Task: estimate the DFT (r2SCAN) result for anticotunnite Li<sub>2</sub>S.
Answer: low-frequency dielectric constant 13.9

Task: estimate the DFT (r2SCAN) result for berlinite-type GaPO<sub>4</sub>.
Answer: low-frequency dielectric constant 5.6
As measured, GaPO4 (P3121) has a static permittivity of 6.1 (along a, constant stress).

Task: estimate the r2SCAN+rVV10 result for Be2 C6 N6 Os1 (P1, #1).
Answer: low-frequency dielectric constant 6.1

Q: What does r2SCAN+rVV10 give for the potassium platinum bromide K<sub>2</sub>PtBr<sub>4</sub> (P4/mmm, #123)?
A: The low-frequency dielectric constant is 5.0.
Measurements on it find a static permittivity of 4.2 (along c, far-infrared reflectance).

Q: What does r2SCAN+rVV10 give for hexagonal elpasolite Cs<sub>2</sub>NaAlF<sub>6</sub>?
A: The low-frequency dielectric constant is 5.8.

Task: estimate the r2SCAN+rVV10 result for SrMg2As2 (P-3m1).
Answer: low-frequency dielectric constant 13.0

Task: estimate the DFT (r2SCAN) result for the zirconium titanium oxide Zr<sub>3</sub>TiO<sub>8</sub> (Fmm2, #42).
Answer: low-frequency dielectric constant 38.8

Q: What does DFT (r2SCAN) give for macedonite (PbTiO<sub>3</sub>)?
A: The low-frequency dielectric constant is 40.1.
In the lab, it shows a static permittivity of 200 (ceramic, approximate).

Task: estimate the r2SCAN+rVV10 result for As2 B1 K1 Li2 (I4/mmm, #139).
Answer: low-frequency dielectric constant 10.8

Task: estimate the DFT (r2SCAN) result for the actinium beryllium oxide Ac<sub>2</sub>BeO<sub>4</sub> (P2<sub>1</sub>/c, #14).
Answer: low-frequency dielectric constant 35.5

Q: What does r2SCAN+rVV10 give for F3 H2 N1 Zn2 (P2<sub>1</sub>/m, #11)?
A: The low-frequency dielectric constant is 7.0.

Task: estimate the DFT (r2SCAN) result for Dy3CuGeS7 (P63).
Answer: low-frequency dielectric constant 15.1

Q: What does DFT (r2SCAN) give for O5 Te1 Tl1 V1 (Pna2<sub>1</sub>, #33)?
A: The low-frequency dielectric constant is 19.2.

Q: What does DFT (r2SCAN) give for CaHF (F-43m)?
A: The low-frequency dielectric constant is 8.1.

Task: estimate the DFT (r2SCAN) result for BaTiB2O6 (Pmn21).
Answer: low-frequency dielectric constant 11.7
As measured, BaTiB2O6 (R-3) has a static permittivity of 11.5 (ceramic, at microwave frequency).

Task: estimate the r2SCAN+rVV10 result for As4 Be1 Cd1 Si2 (Pc, #7).
Answer: low-frequency dielectric constant 12.0

Q: What does DFT (r2SCAN) give for the hafnium molybdenum oxide HfMo<sub>2</sub>O<sub>8</sub> (I-4m2, #119)?
A: The low-frequency dielectric constant is 12.9.

Q: What does r2SCAN+rVV10 give for the thallium gold chloride TlAuCl<sub>4</sub> (C2/c, #15)?
A: The low-frequency dielectric constant is 9.0.

Q: What does DFT (r2SCAN) give for cubic RbCdF<sub>3</sub> (Pm-3m, #221)?
A: The low-frequency dielectric constant is 11.9.

Task: estimate the DFT (r2SCAN) result for C1 La2 N2 O2 (P-3m1, #164).
Answer: low-frequency dielectric constant 13.1

Task: estimate the r2SCAN+rVV10 result for the potassium palladium antimonide K<sub>2</sub>PdSb<sub>2</sub> (Cmcm, #63).
Answer: low-frequency dielectric constant 14.3

Q: What does r2SCAN+rVV10 give for the aluminum tantalum oxide AlTaO<sub>4</sub> (C2/m, #12)?
A: The low-frequency dielectric constant is 11.0.

Task: estimate the r2SCAN+rVV10 result for TlScTe2 (R-3m).
Answer: low-frequency dielectric constant 24.9

Task: estimate the r2SCAN+rVV10 result for Bi1 I4 Na1 O12 (P2<sub>1</sub>2<sub>1</sub>2, #18).
Answer: low-frequency dielectric constant 15.6

Task: estimate the r2SCAN+rVV10 result for the sodium nickel phosphide Na<sub>2</sub>NiP<sub>2</sub> (Cmcm, #63).
Answer: low-frequency dielectric constant 19.7

Q: What does r2SCAN+rVV10 give for tetragonal GaNaTe2 (I4/mcm, #140)?
A: The low-frequency dielectric constant is 16.1.

Task: estimate the r2SCAN+rVV10 result for the mercury palladium fluoride Hg<sub>2</sub>PdF<sub>4</sub> (Immm, #71).
Answer: low-frequency dielectric constant 9.2

Task: estimate the DFT (r2SCAN) result for delafossite CuScO2 (R-3m).
Answer: low-frequency dielectric constant 12.6

Task: estimate the r2SCAN+rVV10 result for the cesium bismuth selenide CsBi<sub>3</sub>Se<sub>5</sub> (Pnma, #62).
Answer: low-frequency dielectric constant 35.4

Task: estimate the DFT (r2SCAN) result for Ga2SiO5 (P21/m).
Answer: low-frequency dielectric constant 7.7

Q: What does DFT (r2SCAN) give for the potassium lithium vanadium oxide K<sub>2</sub>LiVO<sub>4</sub> (I-4, #82)?
A: The low-frequency dielectric constant is 8.9.

Task: estimate the r2SCAN+rVV10 result for Ag2 Ba1 Ge1 S4 (I222, #23).
Answer: low-frequency dielectric constant 11.1